Calculated properties

Q: What does DFT (r2SCAN) give for MgIr2Al (space group Fm-3m, #225)?
A: The density is 13.01 g/cm³, the mean distance to the nearest neighbour is 2.623 Å, the lattice constant a is 6.059 Å and the mean distance from the Al site to its 8 nearest neighbours is 2.623 Å.

Task: estimate the hybrid DFT (HSE06) result for Li2RhScO4 (space group P-3m1, #164) (on the lattice of Li2RhAlO4).
Answer: calculated band gap 3.28 eV

Q: What does PET-OMAD-S (machine-learned potential) give for HfTi7N4 (space group Imm2, #44) (+0.75% shear strain between [010] and [001])?
A: The energy relative to the unstrained cell is -3.882 meV/atom and the shear stress is -0.681 GPa.

Q: What does GFN1-xTB (tight binding) give for Mo4SSe7 (space group Pm, #6) (-2% uniaxial strain along [100]) (remark: doubtful: it relaxed to a cell whose proportions differ from the given one's by over 8%)?
A: The volume is 19.7 Å³ per atom.

Task: estimate the DFT-PBE result for Cd2LiGe (space group F-43m) (on the lattice of Mg2LiGe).
Answer: density of states within about 0.2 eV of the Fermi level 0.414 states/eV per atom and mean Fermi velocity 9.094 10⁵ m/s

Task: estimate the PET-OMat-S (machine-learned potential) result for SrCaHfZrO6 (space group F-43m, #216) (at 12 GPa).
Answer: volume 13.3 Å³ per atom

Q: What does PET-OMat-S (machine-learned potential) give for Mg2Zn2Si4P3N5 (space group P1) (+2% uniaxial strain along [100])?
A: The energy relative to the unstrained cell is 4.205 meV/atom and the uniaxial stress, positive in tension is 4.914 GPa.

Task: estimate the DFT (LDA) result for wurtzite gallium phosphide (space group P63mc, #186).
Answer: energy of formation -0.42 eV per atom
Experimentally, GaP (sphalerite, F-43m) has a formation enthalpy of -24.4 kcal/mol (298 K, dissociation pressure).

Q: What does DFT-PBEsol give for SnPb3S4 (space group Cmmm)?
A: The volume is 25.2 Å³ per atom.

Q: What does PET-OMat-S+D3(BJ) (machine-learned potential) give for InGaS2 (space group R3m, #160)?
A: The energy of formation is -0.63 eV per atom.

Task: estimate the DFT-PBE result for Pd6GeSi2 (space group P-6, #174).
Answer: calculated band gap 0.00 eV

Q: What does DFT (r2SCAN) give for CuAu-type copper indium diselenide (+2% biaxial strain in the (001) plane, other dimensions held)?
A: The energy relative to the unstrained cell is 7.395 meV/atom and the mean in-plane stress, positive in tension is 2.433 GPa.

Task: estimate the GW (G₀W₀@PBE) result for ScInN2 (space group P3m1).
Answer: calculated smallest direct gap 2.267 eV

Q: What does HSE06@PBE give for zirconium germanate (space group Pmn21, #31) (-1.5% biaxial strain in the (100) plane)?
A: The calculated smallest direct gap is 4.014 eV.

Q: What does PET-MAD-S 1.6 (machine-learned potential) give for lithium monoarsenide (space group P4/mmm, #123)?
A: The volume is 16.1 Å³ per atom.
Measurements on LiAs (P21/c) find a volume of 18.01 Å³/atom (diffraction).

Task: estimate the DFT (r2SCAN) result for Ni3Fe (space group R-3m, #166).
Answer: net moment 1.20 μB per atom
As measured, Ni3Fe (Cu3Au type, Pm-3m) has a saturation moment per atom of 1.2 μB (0 K, ordered state).

Q: What does PET-OMat-S (machine-learned potential) give for L21 Ni2MnGa (+1% biaxial strain in the (001) plane)?
A: The volume is 12.1 Å³ per atom.

Q: What does DFT-PBE give for SnSiO4 (space group Cmmm, #65) (-1.6% biaxial strain in the (100) plane)?
A: The longest distance from Sn to its first shell of neighbours is 2.069 Å and the strain normal to the (100) plane is 0.751 %.

Task: estimate the HSEsol result for Hf2TiGeO8 (space group Cm, #8).
Answer: calculated band gap 4.67 eV

Q: What does MACE-MPA-0 (machine-learned potential) give for copper indium oxide (space group P3m1, #156) (-2.25% biaxial strain in the (0001) plane)?
A: The energy relative to the unstrained cell is 9.213 meV/atom and the mean in-plane stress, positive in tension is -4.608 GPa.

Task: estimate the AM05 result for B1 barium sulfide (+1% uniaxial strain along [110]).
Answer: lowest optical phonon at the zone centre (negative if imaginary) 146.9 cm⁻¹

Q: What does DFT-PBEsol give for HfNb2MoN4 (space group P2/m) (+3% biaxial strain in the (001) plane)?
A: The density of states within about 0.2 eV of the Fermi level is 0.344 states/eV per atom, the energy relative to the unstrained cell is 35.40 meV/atom and the mean in-plane stress, positive in tension is 16.73 GPa.

Q: What does LAK give for NaFeP2S7 (space group C2)?
A: The net moment is 0.27 μB per atom.

Task: estimate the DFT (LDA) result for Ge3N4 (space group I-43d).
Answer: energy relative to the P63/m structure 27.64 meV/atom

Q: What does DFT-PBEsol give for Co3Ni2Si10 (space group Immm) (+2% biaxial strain in the (001) plane)?
A: The volume is 12.9 Å³ per atom.

Task: estimate the DFT (r2SCAN) result for LaFe3Sn2 (space group P6/mmm, #191).
Answer: density of states within about 0.2 eV of the Fermi level 0.680 states/eV per atom, spin polarisation near the Fermi level -3.86 % and largest spin moment on one atom 2.776 μB

Q: What does DFT (LDA) give for Al2InGaO6 (space group P-3m1) (+0.75% uniaxial strain along [0001])?
A: The hole mass (harmonic mean over directions) is 1.496 m_e, the energy relative to the unstrained cell is 0.460 meV/atom and the uniaxial stress, positive in tension is 2.237 GPa.

Q: What does GLLB-SC give for berlinite (AlPO4) (space group P3121) (-2.4% biaxial strain in the (11-20) plane)?
A: The calculated smallest direct gap is 10.13 eV.

Q: What does GW (G₀W₀@PBE) give for erniggliite (Tl2As2SnS6)?
A: The calculated band gap is 1.69 eV.
Experiment gives it an optical gap of 1.68 eV (at an unstated temperature, by diffuse reflectance).

Q: What does HSEsol give for Rb3CuO2 (space group R-3c)?
A: The calculated smallest direct gap is 2.908 eV.

Q: What does DFT (r2SCAN) give for InAlSb2 (space group P-4m2, #115) (at 8 GPa)?
A: The volume is 28.5 Å³ per atom.

Q: What does DFT (r2SCAN) give for lutetium chromite (space group R-3c, #167)?
A: The largest spin moment on one atom is 2.714 μB.
Experiment gives LuCrO3 (Pnma) an ordered moment of 2.76 μB (for Cr, at 1.5 K, by neutron diffraction, on a powder).